Computed values

[LDA] Sr3MgPtO6 in R-3c, -1.6% uniaxial deformation along [1-100] (remark: doubtful: the differences between the cells may be largely numerical noise or rounding): hole effective mass (harmonic mean over directions) = 1.675 m_e
[SevenNet-0 (machine-learned potential)] titania(B): volume per atom = 12.2 Å^3/atom [experiment: TiO2 (P42/mnm): volume 10.39 Å³/atom (diffraction)]
[PBE+U] Ca3Fe2MnO8 in P21: volume per atom = 12.0 Å^3/atom
[LDA] LiScBi2O7 in C2: formation energy per atom = -1.77 eV per atom
[r²SCAN] ordered TaSi0.5Ge0.5 in Immm: computed band gap = 0.00 eV
[GGA-PBE] NaCrSe2 in C2/m, P = 3 GPa (remark: not the ground state): distance from sodium to the furthest atom in its first coordination sphere = 2.914 Å, volumetric strain = -5.504 %
[GGA-PBEsol] Co3Ni2Si10 in Immm, (001) biaxial strain, ε∥ = +2%, ε⊥ = 0: density of electronic states g(E) within roughly 0.4 eV on either side of the Fermi level = 0.233 states/eV per atom, elastic strain energy = 12.37 meV per atom, mean biaxial stress (tension positive) = 7.824 GPa
[PBE0] Tl2InSbS4 in P-42m (remark: doubtful: it includes the strain energy of another functional's geometry): relative energy vs. I-42m ordering = 0.334 meV per atom
[GGA-PBE] VNiSi in F-43m: density of electronic states g(E) within roughly 0.2 eV on either side of the Fermi level = 1.330 states/eV per atom, mean carrier speed at the Fermi energy = 1.344 10⁵ m/s, spin polarisation near the Fermi level = 83.84 %, largest local spin magnetic moment μ_spin = 0.789 μB
[SevenNet-l3i5 (machine-learned potential)] Fe2PtPdNi8 in Pm, -4.5% uniaxial deformation along [001]: elastic strain energy = 10.11 meV per atom, σ (uniaxial, tension positive) = -5.739 GPa
[GGA-PBEsol] Pb2HfSnO6 in I4/m, (100) plane strained biaxially by -0.8%: elastic strain energy = 1.827 meV per atom, mean biaxial stress (tension positive) = -2.495 GPa
[GGA-PBEsol] NiSbTe4 in P2/m, (010) plane strained biaxially by +1.6%: density of electronic states g(E) within roughly 0.2 eV on either side of the Fermi level = 0.595 states/eV per atom